Simulation summary

- Ra2CuCd [Cmcm]: r2SCAN meta-GGA volume 39.9 Å³ per atom
- Li2PdAg2 [P4/mmm]: r2SCAN meta-GGA volume 14.8 Å³ per atom
- LiAu2Sn [Fm-3m]: r2SCAN meta-GGA volume 18.1 Å³ per atom
- SrPt2Ge2 [I4/mmm]: r2SCAN meta-GGA volume 20.1 Å³ per atom
- Na2Ta4O11 [R-3c]: r2SCAN meta-GGA volume 12.0 Å³ per atom [experiment: volume 11.99 Å³/atom (diffraction)]
- Ba2Al2GeSi [Imm2]: r2SCAN+rVV10 volume 27.5 Å³ per atom
- TaNbRe2 [Fm-3m]: r2SCAN meta-GGA volume 16.2 Å³ per atom
- BaTiOF4 [Pca2_1]: r2SCAN meta-GGA volume 15.2 Å³ per atom [experiment: BaTiOF4 (Pbcm): volume 14.02 Å³/atom (diffraction)]